Calculated properties

formula & symmetry & case & experiment & method & remark & result \\
\hline
Ge₂Si & Imm2 & at 2 GPa & - & PBE & - & mean atomic volume 22.1 Å³ per atom \\
Y₂HfZrO₇ & Cm & - & - & PBE & - & crystal density 6.128 g/cm3; average nearest-neighbour interatomic distance 2.068 Å; lattice parameter a 26.80 Å; unit-cell parameter b 3.837 Å; c 5.916 Å; lattice angle β of the conventional cell 94.25 deg \\
ZrSn3Se8 & P-3m1 & +1.5% biaxial strain in the (0001) plane & - & LDA & - & mean atomic volume 24.8 Å³ per atom \\
W₂Al₅N₇ & P6̄m2 & - & - & r2SCAN & - & calculated energy gap 0.00 eV \\
La2GaAlO6 & R-3 & - & - & SevenNet-0+D3(BJ) (machine-learned potential) & - & ΔE_f -3.14 eV per atom \\
PdNiGe2 & Pmc21 & - & - & PBE & - & mean atomic volume 15.1 Å³ per atom \\
Hf₅Zr₂N₇ & C2/m & -1% biaxial strain in the (010) plane & - & PBE & - & mean atomic volume 11.7 Å³ per atom \\
La₄Mn₃FeSi₄ & Pmm2 & -1.5% biaxial strain in the (001) plane & - & LAK & - & net magnetization 0.75 μ_B/atom \\
SnPtSe4 & - & sheet & - & SCAN & - & ΔE_f -0.43 eV per atom \\
Pb4SeTe3 & R-3m & +2.4% biaxial strain in the (0001) plane, other dimensions held & - & CHGNet 0.3.0 (machine-learned potential) & - & elastic strain energy 8.269 meV/atom; avg. in-plane stress (+ = tension) 1.639 GPa \\
silicon carbide & P3m1 & +1% uniaxial strain along [0001] & unstrained SiC (R3m): volume 10.33 Å³/atom (diffraction) & GFN1-xTB (tight binding) & - & mean atomic volume 11.4 Å³ per atom \\
MgZn3O4 & I-42m & +1.2% biaxial strain in the (001) plane & - & PBEsol & - & elastic strain energy 0.822 meV/atom; avg. in-plane stress (+ = tension) 1.108 GPa \\
Ta₃SeI₇ & P6₃mc & at 8 GPa & - & TASK & - & calculated energy gap 0.95 eV \\
HgTiO₂Cl₂ & Pmm2 & - & - & PBE+D3(BJ) & - & effective mass of electrons 0.70 m₀ \\
Ti₂Au₃In₃ & Amm2 & - & - & PBEsol & - & lattice parameter a 4.723 Å; unit-cell parameter b 6.112 Å; c 10.14 Å; crystal density 11.70 g/cm3; average nearest-neighbour interatomic distance 2.843 Å; minimum distance from In to its nearest neighbors 2.872 Å \\
Pt₄Bi₇Sb & R3 & +1.6% biaxial strain in the (0001) plane, other dimensions held & - & PET-OMat-S (machine-learned potential) & - & elastic strain energy 6.274 meV/atom; avg. in-plane stress (+ = tension) 2.326 GPa \\
PtNi₂GeSi₂ & Pm & - & - & PET-OMat-S (machine-learned potential) & - & softest optical mode frequency at q = 0 (negative if unstable) 65.27 cm^-1 \\
Mo4Se3Te5 & Pm & -3% biaxial strain in the (001) plane, other dimensions held & - & rev-vdW-DF2 & - & average nearest-neighbour interatomic distance 2.604 Å; minimum distance from Mo to its nearest neighbors 2.526 Å; distance from molybdenum to the furthest atom in its first coordination sphere 2.714 Å \\
W₄MoC₅ & Cm & -1% uniaxial strain along [010] & - & LDA & - & density of states within about 0.2 eV of the Fermi energy 0.164 states/eV per atom \\
Ti₃Co₃Ge₂Si & P6̄2m & -4.5% biaxial strain in the (0001) plane & - & LDA & - & density of states within about 0.2 eV of the Fermi energy 0.586 states/eV per atom; highest spin magnetic moment among all atomic sites 0.000 μB \\
Ta₂NbVO₁₀ & Pm & +2% biaxial strain in the (100) plane & - & r2SCAN & - & distance from vanadium to the furthest atom in its first coordination sphere 2.098 Å; out-of-plane strain ε_⊥ for the (100) orientation -1.137 % \\
half-Heusler AuMnSb & - & - & - & PBE & not the ground state & softest optical mode frequency at q = 0 (negative if unstable) 118.1 cm^-1 \\
Sc₂InAl₃N₆ & Cm & -3% biaxial strain in the (001) plane & - & PET-OMat-S (machine-learned potential) & - & mean atomic volume 10.2 Å³ per atom \\
germanium telluride & - & isolated sheet & - & optB88-vdW & - & VBM depth below vacuum 4.21 eV \\
MnSbSe₂I & C2/m & spins alternating (001) planes & - & mBJ & - & net magnetization 0.00 μ_B/atom \\
Sr₂HfTiO₆ & I4/m & - & - & PET-OMat-S (machine-learned potential) & - & mean atomic volume 13.1 Å³ per atom \\
Co₆ZrSiGe₅ & P6mm & +3% biaxial strain in the (0001) plane, other dimensions held & - & PBEsol & - & average nearest-neighbour interatomic distance 2.435 Å; minimum distance from Ge to its nearest neighbors 2.414 Å; distance from germanium to the furthest atom in its first coordination sphere 2.662 Å \\
MgZn₄O₅ & P6₃mc & - & - & PBEsol & - & lattice parameter a 3.248 Å; c 25.96 Å; crystal density 5.122 g/cm3; average nearest-neighbour interatomic distance 1.973 Å \\
anti-Ruddlesden-Popper Ca₄Sb₂O & - & - & - & PET-OMAD-S (machine-learned potential) & - & softest optical mode frequency at q = 0 (negative if unstable) 75.68 cm^-1 \\
PdNiGe & Amm2 & - & - & r2SCAN & - & ΔE_f -0.38 eV per atom \\
B1 zinc telluride & - & - & - & PW91 & - & density of states within about 0.2 eV of the Fermi energy 0.486 states/eV per atom; mean Fermi velocity ⟨v_F⟩ 6.629 10⁵ m/s \\
WMoS₄ & P6̄m2 & - & - & PBE+D3(BJ) & - & ε(0) 12.3 \\